According to r2SCAN, a free-standing 2D crystal of MoTe₂ (in-plane εxx = εyy = -0.5%) (remark: without LO-TO splitting) has a highest zone-center phonon frequency of 293 cm⁻¹.
According to r2SCAN, ZnHf (Pm-3m) (remark: without LO-TO splitting) has a highest zone-center phonon frequency of 168 cm⁻¹.
At the r2SCAN level, TlGaTe2 (I4/mcm) (remark: without LO-TO splitting) shows a highest zone-center phonon frequency of 228 cm⁻¹.
According to SevenNet-0 (machine-learned potential), ZrYbS₂F₂ (P4mm) (remark: without LO-TO splitting) has a highest zone-center phonon frequency of 415 cm⁻¹.
At the rigid-ion Morse (force field) level, SnGeO₄ (P2₁/c) (+1.6% (001) biaxial strain, out-of-plane dimension fixed) (remark: without LO-TO splitting) shows a highest zone-center phonon frequency of 830 cm⁻¹.
According to PBEsol, WTa (Cmmm) (uniaxial strain ∥ [010]: -1.5%) (remark: without LO-TO splitting) has a highest zone-center phonon frequency of 199 cm⁻¹.
According to PET-OMat-S (machine-learned potential), Al₃GaNi₄ (P4/mmm) (remark: without LO-TO splitting) has a highest zone-center phonon frequency of 350 cm⁻¹.
According to PBE, B₂NP (R3m) (+2% (0001) biaxial strain, out-of-plane dimension fixed) (remark: without LO-TO splitting) has a highest zone-center phonon frequency of 953 cm⁻¹.
At the PET-OMAD-S (machine-learned potential) level, W₃HfC₄ (P-43m) (remark: without LO-TO splitting) shows a highest zone-center phonon frequency of 714 cm⁻¹.
At the optB88-vdW level, half-Heusler BiPtY (uniaxial strain ∥ [111]: -2%) (remark: without LO-TO splitting) shows a highest zone-center phonon frequency of 162 cm⁻¹.
According to SevenNet-0 (machine-learned potential), Ge₃Si₅ (Amm2) (+2% (100) biaxial strain, out-of-plane dimension fixed) (remark: without LO-TO splitting) has a highest zone-center phonon frequency of 373 cm⁻¹.
According to PBE, Pb2SSe (R-3m) (+1.5% shear strain between [1-100] and [0001]) (remark: without LO-TO splitting) has a highest zone-center phonon frequency of 183 cm⁻¹.
At the PBEsol level, SiGe (P-3m1) (-1.2% (0001) biaxial strain) (remark: without LO-TO splitting) shows a highest zone-center phonon frequency of 486 cm⁻¹. In experiments on Si0.5Ge0.5 (diamond-type random alloy, Fd-3m), the highest zone-centre phonon is 490 cm⁻¹ (film, 300 K, Raman scattering).
At the LDA level, Sc₃BSn (Pm-3m) (uniaxial strain ∥ [111]: -2%) (remark: without LO-TO splitting) shows a highest zone-center phonon frequency of 490 cm⁻¹.
At the PBE level, TiO2 (P3221) (+0.8% biaxial strain in the (0001) plane) (remark: without LO-TO splitting) shows a highest zone-center phonon frequency of 947 cm⁻¹. Measurements on unstrained TiO2 (rutile, P42/mnm) find a highest zone-centre phonon of 826 cm⁻¹ (Raman-active B2g mode).
At the PBE+D3 level, Ga₃SbAs₂ (I-4m2) (remark: without LO-TO splitting) shows a highest zone-center phonon frequency of 254 cm⁻¹.